Computed values

Compound  Symmetry  System  expt.  Method  Remark  Result
Fe9ZnCd2  Cmmm, orthorhombic  -  -  rev-vdW-DF2  doubtful: it includes the strain energy of another functional's geometry  formation enthalpy 0.23 eV atom⁻¹
Hf2SnS2Se4  P3m1, trigonal  +3% biaxial strain in the (0001) plane, other dimensions held  -  rVV10  -  wavenumber of the lowest-lying optical phonon at the Brillouin zone centre (negative if imaginary) 14.98 cm⁻¹
Cu2GaAlOSe3  P1, triclinic  on the lattice of Cu2InAlOSe3  -  hybrid DFT (HSE06)  -  calculated bandgap energy 1.53 eV
ZnLaPt2Al2  P-3m1, trigonal  on the lattice of MgLaPt2Al2  -  DFT (r2SCAN)  -  wavenumber of the lowest-lying optical phonon at the Brillouin zone centre (negative if imaginary) 55.39 cm⁻¹
Sc4Se3O4  Amm2  -  -  DFT-PBEsol  without LO-TO splitting  highest optical phonon frequency at Γ 541 cm⁻¹
In2Al2AsSb3  P3m1  -  -  B1WC  -  calculated bandgap energy 0.45 eV
ordered In0.25Ga0.75P  P3m1, trigonal  -  -  r2SCAN0  -  V/N 21.3 Å^3/atom
Al2NP  R3m, rhombohedral  at 5 GPa  -  r2SCAN0  -  calculated bandgap energy 1.29 eV
Heusler Co2MnGa  Fm-3m  +4.5% uniaxial strain along [111], other dimensions held  unstrained Co2MnGa (L21 full Heusler (Cu2MnAl type), Fm-3m): saturation moment per atom 1.012 μB (magnetometry)  LAK  -  magnetic moment per atom 1.40 Bohr magnetons per atom
MgSc2O  R3m, rhombohedral  -  -  WC  -  DOS near EF (about ±0.2 eV) 0.759 states/eV per atom; mean carrier speed at the Fermi energy 2.640 10⁵ m/s
LiAlTe2  I-42d, tetragonal  -  -  HSEsol  -  calculated bandgap energy 3.03 eV
Rh2GaB2  I4/mmm, tetragonal  -  -  DFT-PBEsol  -  incompressibility 232 GPa
Heusler MnCo2Sb  -  -  -  TM  -  V/N 13.1 Å^3/atom
SrMgIn3  I-4m2, tetragonal  -  -  DFT (r2SCAN)  -  phonon-limited basal-plane resistivity at 300 K 15.33 micro-ohm cm; phonon-limited resistivity along the c axis at 300 K 33.59 micro-ohm cm; e-ph coupling constant 0.300; electronic mean free path ℓ at 300 K 14.56 nm
Lu2NiZn  Amm2, orthorhombic  -  -  rev-vdW-DF2  -  formation enthalpy -0.39 eV atom⁻¹
ordered Ge0.25Si0.75  P2/m, monoclinic  -0.5% biaxial strain in the (010) plane  -  hybrid DFT (HSE06)  -  lattice constant a 6.359 Å; b 3.883 Å; unit-cell edge length c 6.663 Å; density 3.167 g cm⁻³; average nearest-neighbor distance ⟨dNN⟩ 2.354 Å; shortest center-to-vertex distance in the Si coordination polyhedron 2.324 Å
MgAs4O8  P-1  -  -  DFT (r2SCAN)  doubtful: two programs disagree under PBEsol  unit-cell edge length c 7.102 Å
FeCo2In2Ga2  Fmmm, orthorhombic  -  -  DFT (r2SCAN)  doubtful: the reference from which the result counts may be unsound  energy relative to the composition-weighted average of FeCo2In4 and FeCo2Ga4 in their I4/mmm forms 41.92 meV/atom
Y3Lu3Al2O2  Fmmm, orthorhombic  -  -  hybrid DFT (HSE06)  -  formation enthalpy -1.37 eV atom⁻¹
NbWRu6Si4  I4/mmm, tetragonal  +0.5% uniaxial strain along [001]  -  PET-OMAD-S (machine-learned potential)  -  V/N 13.2 Å^3/atom
La4Pt2Cu3Ag3  Fmm2, orthorhombic  -  -  hybrid DFT (HSE06)  doubtful: it relaxed to a cell whose proportions differ from the given one's by over 8%  V/N 23.2 Å^3/atom
CaHfSb2  R3m  on the lattice of CaTiSb2  -  DFT-PBEsol  -  wavenumber of the lowest-lying optical phonon at the Brillouin zone centre (negative if imaginary) 122.5 cm⁻¹
Pb2Sn2SeTe3  R3m, rhombohedral  -  -  rev-vdW-DF2  -  calculated bandgap energy 0.24 eV
TaPTe  C2/m, monoclinic  -  -  DFT-PBEsol  doubtful: it relaxed to a cell whose proportions differ from the given one's by over 8%  V/N 19.1 Å^3/atom
CaCu4As2  R-3m, rhombohedral  +6.75% shear strain between [0001] and [1-100]  -  DFT (r2SCAN)  -  wavenumber of the lowest-lying optical phonon at the Brillouin zone centre (negative if imaginary) 60.31 cm⁻¹
Cu2CoBr4  I-42m, tetragonal  -  -  DFT-PBEsol  -  magnetic moment per atom 0.43 Bohr magnetons per atom
Mo2O2BrCl7  P1  -  -  rVV10  -  isotropic shear modulus μ (Hill approximation) 10.15 GPa; Young's modulus E in the Hill approximation 25.38 GPa; ω_max(Γ) of the simulation cell 943.4 cm⁻¹; energy relative to the composition-weighted average of MoOCl4 and MoOBr4 in their I4 forms 1.260 meV/atom; isotropic Poisson ratio (VRH) 0.251
Mn3Pb  Fm-3m, cubic  -  -  MACE-MPA-0 (machine-learned potential)  not the ground state; without LO-TO splitting  highest optical phonon frequency at Γ 186 cm⁻¹
Sr4ZnO5  I4, tetragonal  -  -  hybrid DFT (HSE06)  -  formation enthalpy -2.41 eV atom⁻¹
KBa2BiO5  Immm, orthorhombic  -1% biaxial strain in the (010) plane  -  MN12-SX  -  calculated bandgap energy 3.11 eV
Ti2Si  I4/mcm, tetragonal  -  -  SevenNet-l3i5 (machine-learned potential)  -  wavenumber of the lowest-lying optical phonon at the Brillouin zone centre (negative if imaginary) 135.1 cm⁻¹
Ca3NF3  P2_1/m, monoclinic  -  -  hybrid DFT (HSE06)  -  V/N 15.3 Å^3/atom